First-principles data

Task: estimate the optB88-vdW result for rhombohedral Sr2NCl (R-3m, No. 166).
Answer: cell volume per atom 23.0 A^3/atom
In experiments on Sr2NCl (R-3m), the volume is 22.81 Å³/atom (diffraction).

Task: estimate the CHGNet 0.3.0 (machine-learned potential) result for cubic Fe (Fm-3m, No. 225).
Answer: cell volume per atom 10.7 A^3/atom
As measured, it has a volume of 11.58 Å³/atom (diffraction).

Q: What does PET-OMat-S (machine-learned potential) give for monoclinic Ti2ZrHfN2 (P2_1, No. 4) (ε_biax = -2.4% in the (010) plane)?
A: The cell volume per atom is 14.0 A^3/atom.

Task: estimate the GGA-PBE result for monoclinic Hg3Cd5Te8 (Cm, No. 8).
Answer: cell volume per atom 36.5 A^3/atom

Q: What does GGA-PBEsol give for cubic AlNiRu2 (Fm-3m, No. 225) (external pressure of 8 GPa)?
A: The cell volume per atom is 12.2 A^3/atom.

Q: What does SevenNet-l3i5 (machine-learned potential) give for Ti6GaAs (P-6m2) (-2% biaxial strain in the (0001) plane)?
A: The cell volume per atom is 15.8 A^3/atom.

Task: estimate the EAM (force field) result for cubic Fe2TaTi (Fm-3m, No. 225).
Answer: cell volume per atom 13.8 A^3/atom

Task: estimate the GGA-PBE result for orthorhombic VWO4 (Cmmm, No. 65) (ε_biax = +1% in the (010) plane).
Answer: cell volume per atom 11.0 A^3/atom